r2SCAN+rVV10 predicts that ThSe$_2$Br$_2$ [C2/m, #12] has a formation energy of -1.60 eV atom⁻¹.

r2SCAN+rVV10 predicts that YIn$_4$Cl$_7$ [C2/m, #12] has a formation energy of -1.54 eV atom⁻¹.

r2SCAN meta-GGA predicts that a randomly substituted solid solution of Zr$_{0.75}$Nb$_{0.25}$B$_2$ [P6/mmm, #191] has a formation energy of -0.98 eV atom⁻¹.

r2SCAN+U predicts that a randomly substituted solid solution of Ti$_{0.375}$V$_{0.625}$O$_2$ [Pmma, #51] (remark: The cell didn't keep the structure that is given, since the atoms of one kind of site moved 0.15 Å together, so its values are those of a distorted form) has a formation energy of -2.76 eV atom⁻¹.

r2SCAN meta-GGA gives a random alloy of MgW0.1Mo0.9O4 [P2/c] a formation energy of -2.50 eV atom⁻¹.

r2SCAN+rVV10 predicts that MgZnSe$_2$ [Pmn2$_1$, #31] has a formation energy of -1.13 eV atom⁻¹.

r2SCAN+U predicts that a randomly substituted solid solution of Mg$_{0.25}$Ni$_{0.75}$WO$_4$ [P2/c, #13] has a formation energy of -2.10 eV atom⁻¹.

r2SCAN meta-GGA predicts that a random alloy of Ta0.75Nb1.25O5 [C2/c] has a formation energy of -2.96 eV atom⁻¹.

r2SCAN+rVV10 predicts that a randomly substituted solid solution of Ag$_{0.9}$Cu$_{0.1}$GaTe$_2$ [I$\bar{4}$2d, #122] has a formation energy of -0.30 eV atom⁻¹.

r2SCAN+U+rVV10 predicts that Ti$_2$IBr$_3$ [Pmn2$_1$, #31] has a formation energy of -1.34 eV atom⁻¹.

r2SCAN+rVV10 predicts that RbSbS$_2$ [P$\bar{1}$, #2] has a formation energy of -0.87 eV atom⁻¹.

r2SCAN+rVV10 gives germanium disulphide [P4$_2$/nmc, #137] a formation energy of -0.37 eV atom⁻¹. When GeS2 (P21/c) is measured, the formation enthalpy is -125 kJ/mol (at 298 K, by fluorine bomb calorimetry).

r2SCAN meta-GGA predicts that a randomly substituted solid solution of Ir$_{0.062}$Ti$_{0.938}$O$_2$ [Pbca, #61] has a formation energy of -3.15 eV atom⁻¹.

r2SCAN+rVV10 gives 8H-cadmium diiodide [P3m1, #156] a formation energy of -0.71 eV atom⁻¹. In the lab, CdI2 (CdI2 type, P-3m1) shows a formation enthalpy of -203 kJ/mol.

r2SCAN+rVV10 gives PtSeS [R$\bar{3}$m, #166] a formation energy of -0.42 eV atom⁻¹.

r2SCAN meta-GGA gives a random alloy of MnCo0.75Ni0.25Si [Pnma] a formation energy of -0.47 eV atom⁻¹.